Computed values

crystal; space group; case; functional; remark; result; observed
RuPtO4; P21/c; (010) surface, 4.5 Å film; r²SCAN; -; DOS within ~0.2 eV of E_F 0.696 states/eV per atom; -
Co₃FePd₂; P-3m1; (10-10) slab, t_film = 4.5 Å; r²SCAN; -; work function 4.68 eV; -
C₄HfZr₄; I4/m; (100) slab, t_film = 11.1 Å; r2SCAN+SOC; -; work function 3.14 eV; -
Ge₆PbSi₄Sn; C2; -; PBEsol; -; compression modulus 68 GPa; -
nickel aluminate (NiAl₂O₄); I4₁/amd; point defect Zr(Ni), site fraction 1/4; PBEsol; -; "lattice constant a 5.816 Å; lattice parameter c 8.029 Å; ⟨d_NN⟩ (dopant site, 4-fold coordination) 1.969 Å; ΔV/V (per-atom volumes) 3.391 %"; -
SrZn₂; P6₃/mmc; (10-10) slab, t_film = 10.0 Å; HSE12s; -; calculated E_g 0.00 eV; -
zirconium diselenide (ZrSe₂); R-3m; 2D form, 4 layers thick; N12-SX; -; CBM depth below vacuum 4.96 eV; ZrSe2 (P-3m1): electron affinity 5.02 eV ((001) face, photoemission threshold minus known band gap)
Fe₂O₉RuSr₃; P-3m1; point defect Co(Fe), site fraction 1/6; r2SCAN+rVV10; -; "DOS within ~0.4 eV of E_F 0.166 states/eV per atom; electron spin polarization in an energy window around E_F 8.43 %; total magnetization of the cell 30.97 μB; largest atomic spin magnetic moment 3.548 μB"; -
chromium phosphide (CrP); -; (100) surface slab, roughly 9 Å in thickness, outermost Cr sites occupied by V; PBEsol; -; "mean nearest-neighbour distance 2.290 Å; thickness d from the bottommost to the topmost atom 7.831 Å; nearest-neighbor distance between a substituted site and the rest of the film 2.245 Å"; -
Nb₂Si₂Ta; P4/mbm; (101) slab, t_film = 12.3 Å; SOGGA; -; work function 3.91 eV; -
CsScHgF6; P312; -; evGW@r2SCAN; -; "calculated largest energy gap near the Fermi level 8.195 eV; calculated energy gap between occupied and unoccupied states 8.195 eV"; -
Hg₂MgMnTe₄; P-4m2; -; HISS; -; net magnetic moment μ 0.62 Bohr magnetons per atom; -
strontium scandate (SrSc₂O₄); Fd-3m; neutral point defect V(Sr), 56-atom supercell; HSE06; doubtful: the run may have ended in a false, metastable or unconverged electronic or spin state; "calculated largest energy gap near the Fermi level 4.277 eV; calculated energy gap between occupied and unoccupied states 0.000 eV; largest atomic spin magnetic moment 0.697 μB"; -
Co₃Fe₂Ge; P-3m1; -; PBEsol; -; "DOS within ~0.4 eV of E_F 0.999 states/eV per atom; electron spin polarization in an energy window around E_F -59.75 %; largest atomic spin magnetic moment 2.783 μB"; -
Ba₇In₃O₂; P2/m; point defect La(Ba) (site 3 of 4), site fraction 1/14; mBEEF; doubtful: it includes the strain energy of another functional's geometry; substitutional energy -0.29 eV; -
Hf₂SSe₃; P2/m; point defect As(S), site fraction 1/4; r2SCAN+D3(BJ); -; "calculated largest energy gap near the Fermi level 0.496 eV; calculated energy gap between occupied and unoccupied states 0.000 eV"; undoped Hf2SSe3 (alloy, P-3m1): band gap 1.35 eV (300 K, optical absorption edge)
CdHg2S3; C2; Bi substituting for Hg, 1 in 8; vdW-DF-C09; doubtful: it includes the strain energy of another functional's geometry; substitutional energy 0.17 eV; -
CCsFO₃Sr; Amm2; point defect Na(Sr), site fraction 1/4; PBEsol; doubtful: it relaxed to a cell whose proportions differ from the given one's by over 8%; "total magnetization of the cell 0.999 μB; largest atomic spin magnetic moment 0.097 μB"; -
Ge₂NiPr; Cmcm; (001) slab, t_film = 4.2 Å; optPBE-vdW; -; "electron spin polarization in an energy window around E_F 58.34 %; largest atomic spin magnetic moment 2.099 μB"; -
FeSeTe; P2/m; neutral point defect V(Se), 24-atom supercell; r²SCAN; doubtful; "average displacement of first-nearest-neighbor atoms away from the defect site 0.203 Å; largest atomic shift in the host crystal 0.236 Å"; -
BaCaO₆RuSr; F-43m; -; r2SCAN+D3(BJ); not the ground state; "DOS within ~0.4 eV of E_F 0.323 states/eV per atom; electron spin polarization in an energy window around E_F 96.83 %; largest atomic spin magnetic moment 1.202 μB"; -
H₃ILiN; P2₁; neutral point defect Arᵢ, 48-atom host supercell, chemical potentials taken from the elemental phases; r2SCAN+rVV10; -; defect formation energy 0.81 eV; -
CaPt₂Y; Amm2; (110) slab, t_film = 10.0 Å; r2SCAN+SOC; doubtful: it includes the strain energy of another functional's geometry; surface energy σ 0.99 J/m2; -
As₃Te₄Y₈Zn; R-3m; point defect Si(As), site fraction 1/6; LDA; -; DOS within ~0.4 eV of E_F 0.451 states/eV per atom; -